Simulation summary

Within optPBE-vdW, Sr2CuZn in R3m (on the lattice of Ba2CuZn) is found to have a density of states within about 0.2 eV of the Fermi energy of 0.693 states/eV per atom and an average Fermi velocity of 5.036 10⁵ m/s.
Within HSE06+D3, SnCl3Br in Pmn21 (at 4.5 GPa) is found to have a distance from Cl to its farthest first-shell neighbor of 2.280 Å and a change in cell volume of -29.43 %.
Within rVV10, In2Ga2TeS5 in Cm is found to have a calculated E_gap of 0.64 eV.
BiTl3S4 in I4/mmm was studied in PET-MAD-S 1.6 (machine-learned potential), where its second-order elastic constant C44 equals 13.81 GPa, its ν_VRH equals 0.338, its longitudinal sound velocity v_l (polycrystalline) equals 3.039 km/s, its aggregate shear-wave velocity V_S equals 1.502 km/s and its elastic-constant Debye temperature T_D equals 170.2 K.
Li2CsTeI in I4mm was studied in PET-OMAD-S (machine-learned potential), where its ΔH_f equals -1.24 eV per atom.
ordered In0.25Al0.75P in I4/mmm (on the lattice of InAl3As4) was studied in HSE, where its density of states within about 0.2 eV of the Fermi energy equals 0.394 states/eV per atom.
Within mBJ, 1T-germanium diiodide (+0.75% biaxial strain in the (0001) plane) is found to have a calculated E_gap of 2.42 eV. When unstrained GeI2 (P-3m1) is measured, the band gap is 2.59 eV (optical measurement).
Within HSE, WNb4 in I4/m is found to have a calculated E_gap of 0.00 eV.